Calculated properties

Compound  Symmetry  System  Theory  Remark  Result  experimental value
CH₃N₃O₂Se  P1̄  under an applied pressure of 8 GPa  r2SCAN+D3(BJ)  -  longest O bond length in the first coordination shell 1.606 Å; volumetric strain -20.89 %  -
Al4B3P3As4  R3m  -  PET-MAD-S 1.6 (machine-learned potential)  -  V/N 18.0 Å³ per atom  -
Li₂YScTe₄  P2/m  -  SevenNet-l3i5 (machine-learned potential)  -  V/N 27.4 Å³ per atom  -
SBr₃  Cm  -  vdW-DF  -  computed minimum direct band gap 0.631 eV  -
Ga₂Se₂Te  I4₁md  -  MS2  -  V/N 29.0 Å³ per atom  volume 28.26 Å³/atom (diffraction)
Ru₂CoPt₄Cu  P4/mmm  -1.5% biaxial (001) strain at constant perpendicular cell length  PET-OMat-S (machine-learned potential)  -  E_strained − E_unstrained 10.64 meV atom⁻¹; direction-averaged in-plane stress σ_ip (positive for tension) -8.367 GPa  -
La2S2Te  P-3m1  -  HSE  -  formation energy per atom -2.28 eV atom⁻¹  -
NpF3  P63/m  -  r²SCAN  -  formation energy per atom -4.11 eV atom⁻¹  -
CoPt₆Fe₅  Cmmm  under an applied pressure of 2.5 GPa  SevenNet-0 (machine-learned potential)  -  V/N 13.6 Å³ per atom  -
Sc₃Li₄Si₄  Immm  -  PET-OMat-S (machine-learned potential)  -  Hill shear modulus 53.93 GPa; Hill-averaged Young's modulus 129.5 GPa; ν_H 0.201; speed of sound (longitudinal, polycrystalline) 7.473 km s⁻¹; polycrystalline shear wave velocity 4.573 km s⁻¹; Debye temperature derived from elastic moduli 595.4 K  -
TiGe  Cmmm  -  HSE  -  formation energy per atom -0.53 eV atom⁻¹  -
SrNiGa₆  P4/mmm  lattice parameters set to CaNiGa₆ values  GGA-PBEsol  -  bulk modulus K 88 GPa  -
MgZrTe₂  P6₃/mmc  -  r²SCAN  -  Debye temperature derived from elastic moduli 280.7 K  -
Nb₃VSe₁₀  Pm  biaxially strained by +1% in the (001) plane  BEEF-vdW  doubtful: the gap is so narrow that the bands may be crossed or inverted  computed bandgap energy 0.06 eV  -
Li2LuMnSe4  P2/m  -  MGGAC  -  electronic density of states near the Fermi level (within about 0.2 eV) 0.249 states/eV per atom; spin polarization near E_F 99.83 %; maximum local spin moment 4.142 μ_B  -
PtPd₂Au  P4/mmm  biaxially strained by +2% in the (001) plane  r²SCAN  -  electronic density of states near the Fermi level (within about 0.2 eV) 1.387 states/eV per atom; mean magnitude of the group velocity on the Fermi surface 2.763 10⁵ m/s; direction-averaged in-plane stress σ_ip (positive for tension) 2.225 GPa  -